First-principles data

[DFT-LDA] rock-salt ZrN in #225: V/N = 11.6 Å3/atom [experiment: volume = 11.99 Å³/atom (diffraction)]
[MACE-MPA-0 (machine-learned potential)] Cd3Ga2SnO8 in #8: V/N = 13.4 Å3/atom
[DFT (PBE)] Rb2SnO2 in #19, (001) in-plane biaxial strain of -1.5%: V/N = 25.2 Å3/atom [experiment: unstrained Rb2SnO2 (P212121): volume = 24.10 Å³/atom (diffraction)]
[PET-OMat-S (machine-learned potential)] Si2N2O in Cmc21, -2% biaxial strain in the (010) plane: V/N = 11.8 Å3/atom [experiment: unstrained Si2N2O (Cmc21): volume = 11.76 Å³/atom (diffraction)]
[PET-OMAD-S+D3(BJ) (machine-learned potential)] HfSi2O6 in C2: V/N = 14.6 Å3/atom
[RPBE] CaPbTi2O6 in #123: V/N = 12.4 Å3/atom
[SevenNet-l3i5 (machine-learned potential)] BP in #187 (remark: doubtful: it relaxed to a cell whose proportions differ from the given one's by over 8%): V/N = 10.9 Å3/atom [experiment: BP (F-43m): volume = 11.68 Å³/atom (diffraction)]
[RPBE] MoTl6 in Fm-3m: V/N = 29.2 Å3/atom
[DFT (PBE)] Pb2SSe in #166, (0001) in-plane biaxial strain of +3%: V/N = 29.3 Å3/atom
[PET-OMat-S (machine-learned potential)] NbTi3Si2Ge2 in #47: V/N = 15.8 Å3/atom
[MACE-MPA-0 (machine-learned potential)] Al2MnNi in P4/mmm, -3% biaxial strain in the (100) plane: V/N = 12.3 Å3/atom
[DFT-LDA] Al2B4N5P in Cm, at 1.5 GPa: V/N = 11.1 Å3/atom
[DFT (PBE)] Ag2CO3 in #12, P = 7.5 GPa: V/N = 11.9 Å3/atom [experiment: Ag2CO3 (P21/m) at ambient pressure: volume = 12.57 Å³/atom (diffraction)]
[r²SCAN+rVV10] Ba2AlNbO6 in Fm-3m: V/N = 12.6 Å3/atom
[r2SCAN meta-GGA] CdSnSb2 in I-42d: V/N = 34.8 Å3/atom
[r2SCAN meta-GGA] Bi2O2Te in #139: V/N = 20.4 Å3/atom